Simulation summary

DFT (PBE) predicts that MnFe<sub>6</sub>Co in P4/mmm has a density of states within about 0.2 eV of the Fermi energy of 0.850 states/eV per atom, a DOS spin polarization near E<sub>F</sub> of 27.12 %, an isotropic shear modulus μ (Hill approximation) of 95.02 GPa, an aggregate Young's modulus Y (VRH) of 245.1 GPa, an elastic constant C<sub>11</sub> of 274.1 GPa and an elastic constant C<sub>12</sub> of 150.7 GPa.
DFT (r2SCAN) predicts that a sheet of W2SSe3 (+1.6% uniaxial strain in its plane, at right angles to a shortest lattice vector, other dimensions held) (remark: doubtful) has a CBM depth below vacuum of 4.04 eV.
PBE+D3(BJ) gives CdSiN<sub>2</sub> in P-6m2 an atomic volume of 14.3 Å3/atom.
PBE+D3(BJ) predicts that Cd3HgS2Se2 in Pmm2 has a shear sound speed (polycrystalline) of 1.557 km/s and a Debye temperature from elastic wave velocities of 174.2 K.
DFT (PBEsol) gives α-lead difluoride ((001) plane strained biaxially by +3.6%) a CBM effective mass of 0.81 m0.
HSE06@PBE gives pyrochlore cadmium pyrotantalate (+3% [110] uniaxial strain, lateral dimensions fixed) a calculated energy band gap of 3.50 eV. Measurements on unstrained Cd2Ta2O7 (Fd-3m) find a band gap of 3.35 eV.
r2SCAN+rVV10 gives Zr<sub>3</sub>Ti<sub>2</sub>N<sub>5</sub> in C2/m a density of states within about 0.2 eV of the Fermi energy of 0.384 states/eV per atom.
PET-MAD-S 1.6 (machine-learned potential) predicts that HfTa<sub>4</sub>C<sub>5</sub> (tetratantalum hafnium pentacarbide) in C2/m (uniaxial strain ε = -2.4% along [010]) has an E(ε) − E(0) of 6.435 meV atom⁻¹ and a uniaxial stress (tension positive) of -7.441 GPa.
GW (G0W0 from PBE) gives Al<sub>2</sub>PAs in R3m (uniaxial strain ε = +1.5% along [0001]) a calculated energy band gap of 1.99 eV.
DFT (r2SCAN) predicts that Ga<sub>5</sub>AlAs<sub>6</sub> in Cm has a CBM effective mass of 0.08 m0.
SCAN gives calcite-type scandium orthoborate (shear strain of +1.2% between the [0001] and [1-100] directions) an E(ε) − E(0) of 0.397 meV atom⁻¹ and a shear stress σ<sub>s</sub> of 1.043 GPa.
DFT (PBE) predicts that GeSi<sub>4</sub>C<sub>5</sub> in R3m has an E<sub>f</sub> of -0.13 eV atom⁻¹.
PET-OMAD-S (machine-learned potential) predicts that Ge11Si in Cm has an isotropic shear modulus μ (Hill approximation) of 40.55 GPa, an aggregate Young's modulus Y (VRH) of 101.0 GPa, a Poisson's ratio (Voigt–Reuss–Hill average) of 0.246, a Vickers hardness (empirical model) of 6.124 GPa, an isotropic aggregate V<sub>P</sub> of 4.864 km/s and a shear sound speed (polycrystalline) of 2.825 km/s.
DFT (r2SCAN) gives Cs2YAgF6 in Fm-3m (+1.5% biaxial strain in the (110) plane) an atomic volume of 19.8 Å3/atom.
DFT (PBEsol) gives InGa<sub>2</sub>P<sub>3</sub> in P3m1 a Debye temperature from elastic wave velocities of 372.4 K.
DFT (PBE) gives 2H-tungsten(IV) selenide a hole effective mass (harmonic mean over directions) of 0.896 m0. In the lab, WSe2 (1H monolayer, P63/mmc) shows a hole mass of 0.4 m_e (monolayer, doped, scanning SET compressibility).